Calculated properties

1. hexagonal SnSbF in P-6m2: DFT-PBE calculated band gap 0.00 eV
2. cubic Ni2LaCaO6 in Fm-3m: MACE-MPA-0 (machine-learned potential) volume 11.3 Å³ per atom
3. tetragonal ordered Na0.8Li0.2F in I4/mmm: DFT-PBE elastic constant C33 93.81 GPa, elastic constant C44 29.49 GPa
4. tetragonal perovskite TiPbO3, -1.2% biaxial strain in the (110) plane: DFT-PBE hole mass (harmonic mean over directions) 0.570 m_e, energy relative to the unstrained cell 2.273 meV/atom, mean in-plane stress, positive in tension -2.032 GPa
5. Ge4P2BrCl, sheet: DFT-HSE06 (remark: doubtful) ionization energy 5.69 eV
6. orthorhombic AgCo in Pmmn: DFT-PBE volume 14.6 Å³ per atom
7. Ge3Si in P-6m2: PET-OMat-S (machine-learned potential) (remark: without LO-TO splitting) highest zone-center phonon 439 cm⁻¹
8. MoS3, ultrathin sheet: DFT (LDA) electron affinity 5.73 eV
9. trigonal ordered In0.25Ga0.75S in P3m1: rev-vdW-DF2 calculated smallest direct gap 1.156 eV
10. orthorhombic NiCoWMn in Fmmm, -0.75% biaxial strain in the (001) plane: DFT (LDA) density of states at the Fermi level 1.365 states/eV per atom, energy relative to the unstrained cell 2.444 meV/atom, mean in-plane stress, positive in tension -4.621 GPa
11. orthorhombic NiCoSi2 in Pmn2_1, +1.12% shear strain between [001] and [010]: r2SCAN+rVV10 calculated band gap 0.00 eV
12. trigonal B2NP in P3m1: DFT-PBEsol formation energy -0.32 eV per atom
13. hexagonal MnSe in P6_3/mmc: BLYP largest spin moment on one atom 4.077 μB
14. tetragonal Zn3Co5Fe4O16 in P-4m2: DFT-r2SCAN magnetic moment 0.61 μB per atom
15. Ag2CuAl in P3m1, at 2.5 GPa: PET-OMAD-S (machine-learned potential) volume 14.8 Å³ per atom
16. monoclinic ordered MoS0.25Se1.75 in Pm, -0.75% biaxial strain in the (001) plane: GFN1-xTB (tight binding) (remark: doubtful: it relaxed to a cell whose proportions differ from the given one's by over 8%) hole mass (harmonic mean over directions) 1.278 m_e, energy relative to the unstrained cell 1.081 meV/atom, mean in-plane stress, positive in tension -1.177 GPa
17. orthorhombic InCuF4 in Cmmm: DFT-r2SCAN magnetic moment 0.02 μB per atom
18. orthorhombic InTlSeTe in Ima2, +1% biaxial strain in the (010) plane: DFT-PBEsol volume 29.5 Å³ per atom
19. GeSe, ultrathin sheet, on the lattice of SnSe: DFT-PBE lowest optical phonon at the zone centre (negative if imaginary) 70.62 cm⁻¹
20. rhombohedral SnNi2Sc2S in R3m, -1% biaxial strain in the (0001) plane: DFT-PBEsol energy relative to the unstrained cell 2.345 meV/atom, mean in-plane stress, positive in tension -2.099 GPa
21. tetragonal CuTa2 in P4/mmm: revPBE density of states within about 0.2 eV of the Fermi level 0.635 states/eV per atom, mean Fermi velocity 4.425 10⁵ m/s
22. monoclinic Bi4NO4Br in C2/m: DFT-HSE06 calculated smallest direct gap 1.240 eV
23. 15R-ZnS in R3m, -1.2% uniaxial strain along [11-20]: PET-OMat-S (machine-learned potential) volume 20.1 Å³ per atom; vs lab value: unstrained ZnS (15-layer polytype, R3m): volume = 19.85 Å³/atom (diffraction)
24. trigonal Zn2CdMg3Se6 in P3m1: DFT-PBEsol elastic constant C13 36.25 GPa, elastic constant C33 90.52 GPa, elastic constant C44 14.27 GPa, Poisson's ratio (Hill average) 0.351, longitudinal speed of sound in a polycrystal 4.194 km/s, transverse speed of sound in a polycrystal 2.007 km/s